Calculated properties

Formula  Symmetry  System  lab value  Functional  Remark  Result
BaSrZr2O6  P4/mmm, No. 123  +1.6% uniaxial strain along [100]  -  rigid-ion Morse (force field)  -  average volume per atom 15 Å³/atom
PtAu  Pm-3m, No. 221  -  -  DFT (r2SCAN)  -  bulk modulus 202 GPa
lanthanum arsenate  I41/amd, No. 141  -  -  HSE06+D3(BJ)-ATM  -  computed energy band gap 6.0 eV
rock salt indium antimonide  -  -  -  MS2  doubtful  mean Fermi speed 10.25 10⁵ m/s
SbP4TaO10  Pc, No. 7  -  -  DFT (r2SCAN)  -  formation enthalpy -1.8 eV per atom
hcp copper  -  +2% biaxial strain in the (0001) plane  -  PET-OMAD-S (machine-learned potential)  -  strain energy 7.723 meV atom⁻¹; mean in-plane normal stress in the tension-positive convention 5.079 GPa
InAl5N5As  P3m1, No. 156  -  -  MACE-MPA-0 (machine-learned potential)  -  stiffness matrix element C44 36.89 GPa
Ca2SrTi3O9  Amm2, No. 38  -  -  DFT (PBEsol)  -  average volume per atom 12 Å³/atom
CsPbSnI5  Fmmm, No. 69  -  -  DFT (PBE)  doubtful  me* 0.34 m₀
B1 cesium chloride  -  +1% uniaxial strain along [111]  unstrained CsCl (Fm-3m): volume = 43.24 Å³/atom (diffraction)  CHGNet 0.3.0 (machine-learned potential)  -  average volume per atom 45 Å³/atom
ordered Hg0.5Zn0.5Te  C2/m, No. 12  -  -  rev-vdW-DF2  -  average volume per atom 31 Å³/atom
TiMoS4  Cm, No. 8  -  -  optB88-vdW  -  average volume per atom 19 Å³/atom
LaCuS2  P21/c, No. 14  -2% uniaxial strain along [010]  -  hybrid DFT (HSE06)  -  computed smallest direct gap 2.287 eV
Zn2HfSnO6  R3, No. 146  -  -  SevenNet-l3i5 (machine-learned potential)  -  lowest q = 0 optical phonon frequency ν_opt (minus sign if imaginary) 66.65 cm^-1
rock-salt InN  Fm-3m  -  InN (P63mc): band gap = 0.7 eV (approximate)  PBE+SOC  doubtful: so small a gap may close between the k-points  computed energy band gap 0.0 eV
NbW2ReS8  Pmm2, No. 25  +0.8% uniaxial strain along [001]  -  GFN1-xTB (tight binding)  doubtful: it relaxed to a cell whose proportions differ from the given one's by over 8%  average volume per atom 17 Å³/atom
Bi2InSbSe6  -  two-dimensional (2D) nanosheet  -  PBE+D4  -  formation enthalpy -0.3 eV per atom
LiCdF3  Pm-3m, No. 221  -  -  DFT (PBE)  -  lowest q = 0 optical phonon frequency ν_opt (minus sign if imaginary) -96.82 cm^-1; average high-frequency dielectric constant 3.401; long-wavelength index of refraction (isotropic average) 1.844; refractive index difference ne − no 0.000
MnFeNi4Pt2  P-4m2, No. 115  -  -  DFT (PBE)  -  magnetic moment per atom 1.3 Bohr magnetons per atom
Cd3SSeTe  P3m1, No. 156  -  -  PET-MAD-S 1.6 (machine-learned potential)  -  lowest q = 0 optical phonon frequency ν_opt (minus sign if imaginary) 29.98 cm^-1
Co6Pd  C2/m, No. 12  -  -  DFT (PBEsol)  -  magnetic moment per atom 1.5 Bohr magnetons per atom
Mn2SnMoO7  Cm  -2% biaxial strain in the (001) plane  -  DFT-LDA  -  a-axis length 6.547 angstrom; b-axis length 8.381 angstrom; lattice constant c 5.378 angstrom; crystallographic density Dx 5.040 g cm⁻³; nearest-neighbor distance averaged over all atoms 1.883 angstrom; shortest Sn–X distance (X in the first shell) 1.948 angstrom
cubic RbGeBr3  Pm-3m  -  -  DFT (PBEsol)  -  formation enthalpy -1.2 eV per atom
In4PAs3  R3m  at 1 GPa  -  DFT (PBEsol)  -  volume change -1.633 %